First-principles data

NbICl (F-43m)
functional: r2SCAN meta-GGA
volume: 25.4 Å³/atom

NbZnB (Cmcm)
functional: r2SCAN meta-GGA
volume: 12.6 Å³/atom

ScIr₂Si₂ (scandium iridium silicide) (I4/mmm)
functional: DFT (PBEsol)
volume: 15.4 Å³/atom

Ti5(CN2)N5 (Pmmm)
functional: r2SCAN meta-GGA
volume: 11.0 Å³/atom

Ce-Ni-Bi compound CeNiBi (P6₃/mmc)
functional: r2SCAN+rVV10
volume: 23.8 Å³/atom

Ra₃CoScO₆ (radium cobalt scandium oxide) (Pc)
functional: r2SCAN meta-GGA
volume: 17.7 Å³/atom

NdMgNiSb2 (Pmm2)
functional: r2SCAN meta-GGA
volume: 24.5 Å³/atom

Sc₂In₂Zr₃N₄ (scandium indium zirconium nitride) (R-3m)
functional: r2SCAN meta-GGA
volume: 14.9 Å³/atom

PdAsP (P2₁3)
functional: r2SCAN meta-GGA
volume: 17.0 Å³/atom

PaCBr (P4/nmm)
functional: r2SCAN+D4
volume: 21.1 Å³/atom

Na₄P₄O₈N₄H₄·2H₂O (C2/c)
functional: r2SCAN meta-GGA
volume: 10.6 Å³/atom

LaMgAlS₄ (lanthanum magnesium aluminum sulfide) (Ama2)
functional: r2SCAN meta-GGA
volume: 22.9 Å³/atom

K₃Nb₃O₆(BO₃)₂ (P31m)
functional: r2SCAN meta-GGA
volume: 13.3 Å³/atom
measured: volume 13.16 Å³/atom (diffraction)

Sr₂Ca(BO₃)₂ (C2/m)
functional: r2SCAN meta-GGA
volume: 12.6 Å³/atom

kermesite (Sb₂OS₂)
functional: r2SCAN+rVV10
volume: 22.3 Å³/atom
measured: volume 22.01 Å³/atom (diffraction)

La-Pt compound LaPt (Pm-3m)
functional: r2SCAN meta-GGA
volume: 24.4 Å³/atom

K₃Cu₃Se₂S (Cmcm)
functional: r2SCAN+rVV10
volume: 22.7 Å³/atom

Sr₃PO₄N (P6₃mc)
functional: r2SCAN meta-GGA
volume: 14.8 Å³/atom

scheelite CaWO₄
functional: DFT (PBE)
volume: 13.5 Å³/atom
measured: volume 13.03 Å³/atom (diffraction)

In2TeO6 (P42/mnm)
functional: r2SCAN+rVV10
volume: 12.3 Å³/atom

CuNbTe₂ (copper niobium telluride) (P6₃mc)
functional: r2SCAN+rVV10
volume: 22.9 Å³/atom

Hf-Zr compound HfZr₂ (P6/mmm)
functional: r2SCAN meta-GGA
volume: 22.6 Å³/atom

ThNI (P4/nmm)
functional: r2SCAN+rVV10
volume: 26.1 Å³/atom

Th₂TcCuSb₄ (thorium technetium copper antimonide) (P-4m2)
functional: DFT (PBEsol)
volume: 23.4 Å³/atom